Calculated properties

1. Cs$_{2}$I$_{4}$Te (P4/mmm, #123): r2SCAN+rVV10 (remark: without LO-TO splitting) top optical phonon 133 cm-1
2. Rb3Cd2Cl7 (I4/mmm): r2SCAN+rVV10 (remark: without LO-TO splitting) top optical phonon 264 cm-1
3. Cs6W2MoO12 (C2/c): r2SCAN (remark: without LO-TO splitting) top optical phonon 927 cm-1
4. KO$_{9}$VW$_{2}$ (Cmm2, #35): r2SCAN (remark: without LO-TO splitting) top optical phonon 968 cm-1
5. eringaite (calcium scandium silicate): r2SCAN (remark: without LO-TO splitting) top optical phonon 994 cm-1
6. AsCs$_{2}$F$_{3}$Zr (P3m1, #156): r2SCAN (remark: without LO-TO splitting) top optical phonon 518 cm-1
7. Sr5Ta4O15 (P-3c1): r2SCAN (remark: without LO-TO splitting) top optical phonon 876 cm-1
8. KAlTe2 (C2/c): r2SCAN+rVV10 (remark: without LO-TO splitting) top optical phonon 357 cm-1
9. AuPSi (P6$_{3}$mc, #186): HSE06 (remark: without LO-TO splitting) top optical phonon 561 cm-1
10. yttrium ultraphosphate (YP$_{5}$O$_{14}$) (C2/c, #15): r2SCAN (remark: without LO-TO splitting) top optical phonon 1401 cm-1
11. As$_{2}$Cs$_{2}$GaNa (Ibam, #72): r2SCAN+rVV10 (remark: without LO-TO splitting) top optical phonon 220 cm-1
12. gold(III) phosphate (AuPO$_{4}$) (Ibam, #72): r2SCAN+rVV10 (remark: without LO-TO splitting) top optical phonon 1074 cm-1
13. RaSrPbF6 (Imm2): HSE06 (remark: without LO-TO splitting) top optical phonon 313 cm-1
14. Ca$_{3}$NSb (Pm$\bar{3}$m, #221): r2SCAN (remark: without LO-TO splitting) top optical phonon 322 cm-1
15. Na$_{4}$O$_{7}$P$_{2}$ (P2$_{1}$2$_{1}$2$_{1}$, #19): r2SCAN (remark: without LO-TO splitting) top optical phonon 1201 cm-1
16. lithium indium ditelluride (LiInTe$_{2}$) (P3m1, #156): r2SCAN+rVV10 (remark: without LO-TO splitting) top optical phonon 329 cm-1
17. Bi$_{2}$ClO$_{4}$Y (P4/mmm, #123): r2SCAN (remark: without LO-TO splitting) top optical phonon 549 cm-1
18. O$_{6}$P$_{2}$Pb (P2$_{1}$/c, #14): r2SCAN (remark: without LO-TO splitting) top optical phonon 1288 cm-1
19. MgF2 (C2/m): r2SCAN+rVV10 (remark: without LO-TO splitting) top optical phonon 629 cm-1; vs lab value: MgF2 (rutile, P42/mnm): highest zone-centre phonon = 511.2 cm⁻¹ (single crystal, 300 K, Raman spectroscopy)
20. trisodium antimonate (Na$_{3}$SbO$_{4}$) (P2/c, #13): r2SCAN+rVV10 (remark: without LO-TO splitting) top optical phonon 668 cm-1
21. silver niobium oxide (AgNbO$_{3}$) (C2/m, #12): r2SCAN (remark: without LO-TO splitting) top optical phonon 848 cm-1
22. O$_{4}$SeTe (P2$_{1}$, #4): r2SCAN+rVV10 (remark: without LO-TO splitting) top optical phonon 897 cm-1
23. Ba$_{3}$Br$_{5}$F (Amm2, #38): r2SCAN+rVV10 (remark: without LO-TO splitting) top optical phonon 203 cm-1
24. F$_{2}$O$_{3}$Ti$_{2}$ (Cmmm, #65): r2SCAN (remark: without LO-TO splitting) top optical phonon 796 cm-1
25. B$_{2}$NaNbO$_{6}$ (Cc, #9): r2SCAN+rVV10 (remark: without LO-TO splitting) top optical phonon 1407 cm-1
26. PPtS (P2$_{1}$/c, #14): r2SCAN (remark: without LO-TO splitting) top optical phonon 506 cm-1
27. 2H-cadmium(II) iodide: r2SCAN+rVV10 (remark: without LO-TO splitting) top optical phonon 135 cm-1
28. ZnGeS2 (Pnma): r2SCAN (remark: without LO-TO splitting) top optical phonon 368 cm-1
29. brannerite-type ZnV2O6 (C2/m): r2SCAN+rVV10 (remark: without LO-TO splitting) top optical phonon 936 cm-1; vs lab value: highest zone-centre phonon = 914 cm⁻¹ (powder, Raman)
30. ScIn2P3S12 (I-4): r2SCAN+rVV10 (remark: without LO-TO splitting) top optical phonon 564 cm-1
31. potassium aluminium sulfate (KAl(SO$_{4}$)$_{2}$) (P$\bar{3}$, #147): r2SCAN (remark: without LO-TO splitting) top optical phonon 1302 cm-1
32. elpasolite K2NaScF6 (Fm-3m): r2SCAN+rVV10 (remark: without LO-TO splitting) top optical phonon 550 cm-1